DFT results

formula & space group & case & method & calculated band gap [eV] & measured \\
\hline
PtIrLa$_{2}$I & P$\bar{6}$m2 & - & r²SCAN+rVV10 & 0.00 & - \\
Ti$_{3}$K$_{5}$O$_{6}$F$_{5}$ & P2$_{1}$/m & - & HSE06 hybrid DFT & 4.32 & - \\
Tl$_{2}$RbBSe$_{3}$ & P$\bar{1}$ & - & r²SCAN+rVV10 & 1.95 & - \\
indium monosulfide (InS) & I4/mmm & start: HSE06 & GW (G0W0@HSE06) & 0.80 & InS (Pnnm): band gap 1.9 eV (single crystal, 300 K, optical measurements) \\
wurtzite indium(III) phosphide & P6$_{3}$mc & - & HSE06 hybrid DFT & 1.48 & InP (P63mc): band gap 1.42 eV (nanostructure, 300 K, photoluminescence) \\
GaCsTe$_{2}$ & I4/mcm & - & HSE06 hybrid DFT & 1.70 & - \\
VSr$_{2}$N$_{3}$ & C2/c & - & HSE06 hybrid DFT & 2.59 & - \\
tetragonal silver indium diselenide & - & - & HSE06 hybrid DFT & 0.93 & band gap 1.18 eV \\
ScHICl & Cmc2$_{1}$ & - & HSE06+D3 & 3.28 & - \\
Ge2SiH & R-3m & - & HSE06 hybrid DFT & 1.47 & - \\
In$_{3}$TlI$_{3}$Br & Pm & - & HSE06 hybrid DFT & 1.79 & - \\
NaGa2Al2 & P-3m1 & - & r2SCAN meta-GGA & 0.00 & - \\
In$_{2}$Mg & Pnma & - & r2SCAN meta-GGA & 0.00 & - \\
CaMgSi2P4 & I-4 & - & DD-r²SCANH & 2.12 & - \\
SrLa2Sn2As4 & P-3m1 & - & r²SCAN+rVV10 & 0.00 & - \\
CaLi$_{2}$Ge$_{2}$ & R$\bar{3}$m & - & r²SCAN+rVV10 & 0.00 & - \\
suredaite (SnPbS$_{3}$) & - & - & HSE06+D3 & 1.46 & band gap 1.05 eV (orthorhombic) \\
LaTeCl & Pnma & - & r²SCAN+rVV10 & 1.18 & - \\
CuI$_{3}$ & Cm & - & HSE06 hybrid DFT & 1.29 & - \\
mercury(II) fluoride (HgF$_{2}$) & P4/nmm & - & r²SCAN+D4 & 1.63 & - \\
TaKB$_{2}$O$_{6}$ & Pmn2$_{1}$ & - & HSE06 hybrid DFT & 5.29 & - \\
Au$_{3}$Lu & I4/mmm & - & r2SCAN meta-GGA & 0.00 & - \\
LiCa2IrN2 & Pmmm & - & r2SCAN meta-GGA & 0.00 & - \\
TaZr$_{2}$C$_{3}$ & P$\bar{3}$m1 & - & r2SCAN meta-GGA & 0.00 & - \\